First-principles data

| crystal | space group | system | experiment | method | volume [Å³/atom] |
|---|---|---|---|---|---|
| Sc2SeTe2 | Cm | - | - | PBE+D3(BJ) | 24.0 |
| ZrCo6SiGe5 | P6mm | under biaxial strain of +3% in the (0001) plane | - | DFT-PBEsol | 13.2 |
| MgCdZn2O4 | Pm | - | - | WC | 12.9 |
| VNb2HfC4 | R3m | under biaxial strain of -1% in the (0001) plane | - | DFT-PBE | 10.9 |
| ZrHfY4Si2O14 | Cm | - | - | DFT-PBE | 14.9 |
| Zn2SiGeP4 | Pc | under biaxial strain of +3.6% in the (010) plane | - | DFT-r2SCAN | 20.5 |
| vacancy-ordered double perovskite PtRb2Br6 | - | - | - | DFT-PBE | 34.5 |
| TiCaBaO4 | I4mm | - | - | LDA+U | 13.5 |
| Ni2Ti2GeSi | P21/m | under biaxial strain of -0.5% in the (010) plane | - | PET-OMat-S (machine-learned potential) | 13.5 |
| Cu2TeSe | P-6m2 | - | - | DFT-PBE | 19.0 |
| GaInSc2O6 | P-3m1 | - | - | DFT-r2SCAN | 12.3 |
| NbTa2VN4 | P3m1 | under 4.5 GPa pressure | - | PET-OMAD-S (machine-learned potential) | 12.0 |
| MnCaTe2 | C2/m | uniaxially strained by -2.25% along [010] | - | SevenNet-l3i5 (machine-learned potential) | 28.7 |
| Nb2TaN3 | I4/mmm | - | - | DFT-r2SCAN | 10.8 |
| GaIn3P4 | P3m1 | - | - | SevenNet-0 (machine-learned potential) | 25.0 |
| SiGe | P63/mmc | - | - | GFN1-xTB (tight binding) | 18.6 |
| TaCaO3 | Pm-3m | - | - | DFT-r2SCAN | 12.8 |
| IrOsS4 | P2/m | - | - | DFT (LDA) | 16.3 |
| Al2YLaO6 | I-42m | uniaxially strained by -1% along [001] | - | DFT-PBEsol | 10.4 |
| Zr2HfSiO8 | P-42m | under 7.5 GPa pressure | - | PET-OMat-S (machine-learned potential) | 10.4 |
| half-Heusler SnPtMn | - | - | volume = 20.47 Å³/atom (diffraction) | DFT-r2SCAN | 19.9 |
| Ga5CoY | P4/mmm | under 3 GPa pressure | - | DFT-r2SCAN | 16.4 |
| NbHfO4 | I-4m2 | - | - | SevenNet-l3i5 (machine-learned potential) | 14.0 |
| Pt3SeS5 | P3m1 | -1.5% biaxial strain in the (0001) plane | - | rev-vdW-DF2 | 18.6 |
| alpha-Sr3P2O8 | - | uniaxially strained by +2% along [11-20] | unstrained Sr3P2O8 (R-3m): volume = 12.76 Å³/atom (diffraction) | DFT-r2SCAN | 12.9 |
| Ga3AlP4 | P-43m | - | - | DFT-PBEsol | 20.2 |
| In3TiO6 | R3 | uniaxially strained by +3.6% along [11-20] | - | DFT-PBEsol | 12.4 |
| Sn2CaBaO6 | P4/mmm | - | - | DFT-r2SCAN | 13.5 |
| InB5As6 | Amm2 | - | - | DFT (LDA) | 19.1 |
| Co2Mo | Fd-3m | under biaxial strain of -1.2% in the (001) plane | - | EAM (force field) | 12.9 |
| TaWS2Se2 | P-3m1 | - | - | PBE+D3(BJ) | 19.4 |
| Zr2CN | P4/mmm | - | - | DFT (LDA) | 12.1 |